Simulation summary

## β-digallium triselenide [Cc]
HSE06 hybrid DFT results
cell volume per atom: 25.3 Å³ per atom
experimental value: volume = 24.56 Å³/atom (diffraction)

## ordered Ag2In0.5Ga0.5 [Cmcm]
r2SCAN meta-GGA results
cell volume per atom: 18.1 Å³ per atom

## Sc2PbSb [Cmcm]
r2SCAN meta-GGA results
θD from the mean sound velocity: 251.3 K

## C7H5P [Pc], +0.5% uniaxial strain along [010]
r2SCAN+D3(BJ) results
electron effective mass m*: 2.11 m₀

## Ba3BiO [Pm-3m], +2% biaxial strain in the (111) plane
SCAN results
electronic DOS in a window of about ±0.2 eV centered on the Fermi energy: 0.534 states/eV per atom

## Ta3Si [I-4]
optB88-vdW results
electronic DOS in a window of about ±0.4 eV centered on the Fermi energy: 0.672 states/eV per atom

## MgZnGe [P63/mmc]
HSE06 hybrid DFT results
remark: doubtful
electronic DOS in a window of about ±0.2 eV centered on the Fermi energy: 0.125 states/eV per atom

## chrome carbide [Pnma], at 3 GPa
r2SCAN meta-GGA results
electronic DOS in a window of about ±0.4 eV centered on the Fermi energy: 0.646 states/eV per atom

## fcc argon [Fm-3m], at 2 GPa
HSE06+D3 results
lattice parameter a: 4.978 Å
theoretical density: 2.151 g/cm³
average nearest-neighbour interatomic distance: 3.520 Å
minimum first-shell coordination distance d_min of Ar: 3.520 Å
distance from Ar to its farthest first-shell neighbor: 3.520 Å
relative volume change: -27.70 %
experimental value: Ar (fcc, Fm-3m) at ambient pressure: a = 5.316 Å, density = 1.78 g/cm³

## TaNb2W3Al2 [C2]
optB88-vdW results
cell volume per atom: 16.6 Å³ per atom

## niobium diselenide [P6_3mc]
r2SCAN+D3(BJ) results
electronic DOS in a window of about ±0.4 eV centered on the Fermi energy: 0.720 states/eV per atom

## ordered In0.625Al0.375P0.125Sb0.875 [Pmm2], on the lattice of Ga5Al3PSb7
WC results
calculated minimum direct band gap: 0.342 eV

## Sc4Sb3Se [Cmmm], +1% biaxial strain in the (001) plane
HSE06 hybrid DFT results
electronic DOS in a window of about ±0.2 eV centered on the Fermi energy: 0.242 states/eV per atom

## Sc2PtCu2 [I4/mmm]
GGA-PBEsol results
electronic DOS in a window of about ±0.2 eV centered on the Fermi energy: 0.382 states/eV per atom

## MnNi2As [P4/mmm], -2.4% biaxial strain in the (001) plane, other dimensions held
MS-B86bl results
net magnetization: 0.01 μB per atom

## SiGa [I-4m2]
WC results
electronic DOS in a window of about ±0.2 eV centered on the Fermi energy: 0.433 states/eV per atom

## vanadium disulfide [P6_3mc]
r2SCAN+D3(BJ) results
cell volume per atom: 17.0 Å³ per atom

## Pd7Sn [Fm-3m]
MACE-MPA-0 (machine-learned potential) results
aggregate compressional wave velocity VP: 4.259 km/s
S-wave velocity of the polycrystalline material: 1.978 km/s
θD from the mean sound velocity: 262.8 K

## cyclohexasulfur (sulphur), at 1.5 GPa
HSE06+D3 results
lowest Γ-point phonon frequency excluding acoustic modes (imaginary reported as negative): 92.56 cm⁻¹

## RbMnBi [P4/nmm]
GGA-PBEsol results
remark: not the ground state
electronic DOS in a window of about ±0.2 eV centered on the Fermi energy: 0.692 states/eV per atom
near-EF spin polarization: -36.26 %
highest spin moment of any atom: 3.996 μB
local orbital moment on the most magnetic species: 0.085 μB
experimental value: ordered moment = 4.24 μB (powder, for Mn, 4.2 K, neutron diffraction)

## 2H-tungsten telluride
DFT-LDA results
cell volume per atom: 23.9 Å³ per atom

## C6H11F6N2P [P21/c], at 2 GPa
TASK results
calculated minimum direct band gap: 5.738 eV

## LaMg2Si2 [P-3m1]
r2SCAN meta-GGA results
compression modulus: 59 GPa

## Sr2Au6In [Fm-3m]
BLYP results
calculated band gap: 0.00 eV